1. AgLaSb2 [No. 129]: HSEsol heat of formation -0.9 eV/atom
2. Cu3Ba4Ge20 [No. 223]: AM05 cell length a 10.612 Å; vs measured: a = 10.676 Å (diffraction)